DFT results

HSE06 + SOC predicts that n-type conduction in Cu<sub>2</sub>BeGeS<sub>4</sub> [I-42m] has a S (600 K, doping 1e+18 cm⁻³) of -567 μV K⁻¹, a S (600 K, doping 1e+19 cm⁻³) of -371 μV K⁻¹, a S (600 K, doping 1e+20 cm⁻³) of -190 μV K⁻¹ and a S (600 K, doping 1e+21 cm⁻³) of -61 μV K⁻¹.
r2SCAN meta-GGA gives SrCa2WN4 [Pmn21] (at 600 K) a phononic part of the thermal conductivity of 3.4 W/mK, a k<sub>L</sub> (no isotope scattering) of 3.4 W/mK, a phonon thermal conductivity κ<sub>ph</sub> in grains of size 100 nm of 2.6 W/mK, a lattice contribution to the thermal diffusivity of 1.5 mm²/s, a volumetric heat capacity at constant volume of 2.19 MJ/(m³ K) and a heat-capacity-weighted mean anharmonic linewidth relative to frequency (%) of 3.9.
HSE06 + SOC predicts that holes in Cd2Zn2TeSe3 [C2] has a S (900 K, doping 1e+18 cm⁻³) of 650 μV K⁻¹, a S (900 K, doping 1e+19 cm⁻³) of 452 μV K⁻¹, a S (900 K, doping 1e+20 cm⁻³) of 262 μV K⁻¹ and a S (900 K, doping 1e+21 cm⁻³) of 111 μV K⁻¹.
r2SCAN + SOC gives n-type conduction in chalcopyrite-type CuPN<sub>2</sub> a maximum S²σ/τ at room temperature of 3.1 ×10¹⁰ W/(m K² s), a maximum S²σ/τ at 600 K of 11 ×10¹⁰ W/(m K² s) and a maximum S²σ/τ at 900 K of 23 ×10¹⁰ W/(m K² s).
r2SCAN meta-GGA gives SrCaNF [R3m] (remark: without LO-TO splitting) a highest Γ-point phonon frequency of 459 cm-1.
r2SCAN + SOC gives p-type conduction in Pt<sub>5</sub>InP [P4/mmm] (remark: The undoped crystal's own electrons and holes change the coefficient by 10 μV/K or more up to 10²⁰ per cm³ at 300 K, up to 10²¹ at 600 K and up to 10²¹ at 900 K, and the second set's often at heavier doping and lower temperature too. Those values, of which some even have their sign reversed, hang on the overlap, and on giving electrons and holes the same relaxation time. r2SCAN can close a real gap. HSE06 gives these bands no gap) a S (900 K, doping 1e+18 cm⁻³) of -7 μV K⁻¹, a S (900 K, doping 1e+19 cm⁻³) of -7 μV K⁻¹, a S (900 K, doping 1e+20 cm⁻³) of -6 μV K⁻¹ and a S (900 K, doping 1e+21 cm⁻³) of 1 μV K⁻¹.
r2SCAN+U gives NiGaAlO<sub>4</sub> [Imma] a phonon free energy at 50 K of 78 meV per atom, a phonon free energy at 100 K of 78 meV per atom, a phonon free energy at 200 K of 72 meV per atom, a phonon free energy at 298 K of 61 meV per atom, a phonon free energy at 600 K of -8 meV per atom and a phonon free energy at 1000 K of -154 meV per atom.
r2SCAN meta-GGA predicts that YWB<sub>4</sub> [Pbam] (for T = 300 K) has a frequency at 50% cumulative lattice thermal conductivity of 92 cm-1 and a frequency at 90% cumulative lattice thermal conductivity of 152 cm-1.
r2SCAN meta-GGA predicts that zavaritskite (BiOF) has an atomic volume of 14.5 A^3/atom. In the lab, it shows a volume of 14.57 Å³/atom (diffraction).
r2SCAN meta-GGA predicts that K<sub>2</sub>NdP<sub>5</sub>O<sub>15</sub> [Cc] has a high-frequency dielectric constant ε<sub>∞</sub> of 2.50, an ε<sub>ion</sub> of 4.92, a RI of 1.58, a birefringence Δn of 0.019, a normal-incidence reflectance below the band gap of 0.050 and an electronic polarizability α<sub>e</sub> of 25.8 Å³ per formula unit.
r2SCAN+U and HSE06 predicts that Ba<sub>2</sub>CrSbO<sub>6</sub> [Fm-3m] has a highest LO frequency of the IR-active modes of 711 cm-1.
r2SCAN meta-GGA predicts that Ba<sub>3</sub>Ta<sub>5</sub>O<sub>15</sub> [P4/mbm] (remark: has imaginary modes) has a most negative phonon frequency of -13 cm-1.
r2SCAN meta-GGA gives Ba<sub>3</sub>In<sub>2</sub>MoO<sub>9</sub> [Immm] (for T = 300 K) a phonon thermal conductivity in the a direction inside one 100 nm grain of 2.2 W/mK, a κ<sub>L</sub> ∥ b (within one 100 nm grain) of 2.3 W/mK and a κ<sub>L</sub> ∥ c (within one 100 nm grain) of 1.9 W/mK.
r2SCAN + SOC predicts that n-type conduction in Sr<sub>3</sub>LaP<sub>3</sub> [P2<sub>1</sub>3] has a S (300 K, doping 1e+18 cm⁻³) of -575 μV K⁻¹, a S (300 K, doping 1e+19 cm⁻³) of -379 μV K⁻¹, a S (300 K, doping 1e+20 cm⁻³) of -197 μV K⁻¹ and a S (300 K, doping 1e+21 cm⁻³) of -91 μV K⁻¹.
r2SCAN+U predicts that Sr2FeOsO6 [Fm-3m] has an atomic volume of 12.2 A^3/atom.
r2SCAN meta-GGA predicts that Ba<sub>3</sub>Dy<sub>4</sub>O<sub>9</sub> [R32] has a percent change in lattice parameter a per 1% change in volume of 0.32 and a Δc/c (%) per 1% ΔV/V of 0.35.